Computed values

Task: estimate the DFT-PBEsol result for an antimony substitutional on niobium (SbNb) in TaNbW$_{2}$C$_{4}$ (space group No. 156) (1 out of 4).
Answer: density of states within about 0.4 eV of the Fermi level 0.391 states/eV per atom

Q: What does PBEsol+D3(BJ) give for the (010) surface of Ag4SeTe (space group Pc) (4.3 Å film)?
A: The electron affinity is 3.72 eV.

Q: What does DFT (LDA) give for a 2D sheet of HfTaSe$_{4}$ (space group No. 10) (number of layers: 2) (remark: doubtful: the k-mesh, or the interpolation on it, may be too coarse)?
A: The density of states within about 0.2 eV of the Fermi level is 0.387 states/eV per atom.

In experiments on BiPO4 (P21/m), the volume is 13.44 Å³/atom (diffraction).
Task: estimate the DFT (LDA) result for bismuth phosphate (BiPO$_{4}$) (space group No. 63).
Answer: volume 13.1 Å³/atom

Task: estimate the DFT-PBEsol result for a NiAs-type chromium monotelluride(11$\bar{2}$0) slab (6.1 Å thick).
Answer: magnetic moment 1.86 μB/atom

Q: What does DFT-PBEsol give for Al$_{8}$C$_{4}$SO$_{3}$ (space group No. 160)?
A: The highest zone-centre vibration of the computed cell is 795.1 cm⁻¹ and the energy of mixing from Al2CO and Al2CS in the R3m structure is 54.41 meV/atom.

Task: estimate the PBE+D3(BJ) result for a 2D sheet of GeBi$_{2}$I$_{2}$ (space group No. 166) (1-layer slab).
Answer: mean distance to the nearest neighbour 3.060 Å, height between the outermost atoms 7.323 Å and lattice constant a 4.302 Å

Task: estimate the DFT-PBEsol result for a GaAl$_{2}$AsSb$_{2}$(11$\bar{2}$0) slab (space group No. 156) (4.3 Å thick).
Answer: ionization potential 5.07 eV

Task: estimate the PBEsol+D3 result for a wurtzite magnesium telluride(10$\bar{1}$0) slab (7.9 Å thick) (remark: doubtful: it includes the strain energy of another functional's geometry).
Answer: surface energy 0.43 J/m2

Q: What does DFT-PBEsol give for Te substituting for Sb in rhombohedral Sb (space group R-3m) (1 in 32)?
A: The density of states within about 0.4 eV of the Fermi level is 0.300 states/eV per atom.

Task: estimate the DFT-r2SCAN result for a (001) slab of germanium (Ge) (space group No. 96) (H-capped slab of thickness 10.5 Å) (remark: doubtful: it includes the strain energy of another functional's geometry).
Answer: surface energy relative to the bulk and H2 molecules 0.444 J/m²

Q: What does PBEsol+D3(BJ) give for K$_{4}$ZnAsP (space group No. 160) (remark: doubtful)?
A: The hole mass (harmonic mean over directions) is 2.357 m_e.

Q: What does PBEsol+D3 give for a neutral aluminum vacancy (VAl) in ordered Al$_{0.5}$Ga$_{0.5}$N (space group No. 115) (32-atom supercell) (remark: doubtful: the cell, or its vacuum, may be too small for this result)?
A: The calculated widest gap near the Fermi level is 1.455 eV and the calculated gap between filled and empty levels is 0.331 eV.

Task: estimate the PET-OMat-S (machine-learned potential) result for a neutral W vacancy in a sheet of WSSe (36-atom cell, from the pure elements).
Answer: formation energy 4.80 eV

In experiments on the (110) surface of GaP (F-43m), the surface energy is 1.5 J/m² (single crystal, (110) face, indentation bend fracture).
Task: estimate the DFT-PBEsol result for a zinc blende gallium phosphide(110) slab (space group No. 216) (9.7 Å thick).
Answer: surface energy 0.87 J/m2

Q: What does PBE+D4 give for a cubic strontium chloride(111) slab (12.0 Å thick)?
A: The ionization potential is 7.25 eV.

Task: estimate the DFT (LDA) result for a hexagonal yttrium oxysulfide(11$\bar{2}$0) slab (space group No. 164) (5.6 Å thick) (remark: doubtful: it includes the strain energy of another functional's geometry).
Answer: surface energy 1.49 J/m2

Task: estimate the PET-MAD-S 1.6+D3(BJ) (machine-learned potential) result for a 2D sheet of Re$_{3}$Se$_{4}$Cl (space group No. 2) (1-layer slab).
Answer: formation energy -0.51 eV/atom

Q: What does DFT-PBEsol give for a cobalt substitutional on osmium (CoOs) in SrCaOsH$_{6}$ (space group No. 216) (1 out of 4)?
A: The substitution energy is 0.90 eV.

Q: What does DFT-r2SCAN give for a Li$_{2}$CoTiO$_{4}$(010) slab (space group No. 12) (7.4 Å thick) (remark: doubtful: it includes the strain energy of another functional's geometry)?
A: The surface energy is 1.69 J/m2.

Experiment gives bulk In0.5Ga0.5P (CuPt-ordered, R3m) a band gap of 1.85 eV (298 K, ordered alloy, smallest gap observed).
Task: estimate the GLLB-SC result for a CuPt-ordered In$_{0.5}$Ga$_{0.5}$P(11$\bar{2}$0) slab (space group No. 160) (8.0 Å thick).
Answer: calculated band gap 2.41 eV

Task: estimate the HSE06@PBE result for HfZrSnGeO$_{8}$ (space group No. 6).
Answer: calculated band gap 3.85 eV

Q: What does DFT-PBE give for InPbTe$_{2}$ (space group No. 123)?
A: The density of states within about 0.2 eV of the Fermi level is 0.402 states/eV per atom and the mean Fermi velocity is 5.668 10⁵ m/s.

Task: estimate the PET-MAD-S 1.6 (machine-learned potential) result for TlLiIBr (space group No. 160).
Answer: volume 31.1 Å³/atom

Q: What does MACE-MPA-0 (machine-learned potential) give for a Ni$_{3}$In$_{2}$Bi$_{2}$(001) slab (space group No. 12) (10.2 Å thick)?
A: The surface energy is 0.55 J/m2.

Task: estimate the DFT-PBEsol result for HfNi2Si2 (space group I4/mmm).
Answer: lattice constant a 3.711 Å, lattice constant c 9.603 Å, density 8.840 g/cm³, mean distance to the nearest neighbour 2.365 Å and shortest distance between two atoms 2.240 Å

Q: What does HSE06@PBE give for zircon-type yttrium arsenate (space group No. 141)?
A: The calculated band gap is 5.84 eV.

Q: What does DFT-PBEsol give for a vanadium substitutional on chromium in A15 trichromium silicide (1 out of 24)?
A: The density of states within about 0.4 eV of the Fermi level is 0.666 states/eV per atom.

Task: estimate the DFT-PBEsol result for Sc$_{2}$NbVAl$_{4}$Sb$_{4}$ (space group No. 21).
Answer: density 6.047 g/cm³, mean distance to the nearest neighbour 2.777 Å, lattice constant a 9.114 Å, lattice constant b 9.384 Å, lattice constant c 5.322 Å and mean distance from V to its 14 nearest neighbours 3.109 Å

In the lab, TiPt3 (Pm-3m) shows a volume of 14.80 Å³/atom (diffraction).
Q: What does PET-OMAD-S (machine-learned potential) give for Cu3Au-type TiPt$_{3}$?
A: The volume is 14.8 Å³/atom.

Q: What does DFT-PBEsol give for CaMg$_{5}$W$_{2}$O$_{12}$ (space group No. 2) (remark: doubtful)?
A: The hole mass (harmonic mean over directions) is 2.429 m_e.

Q: What does DFT-PBEsol give for a (11$\bar{2}$0) slab of silver gallium oxide (AgGaO$_{2}$) (space group No. 156) (9.4 Å thick)?
A: The electron affinity is 5.68 eV.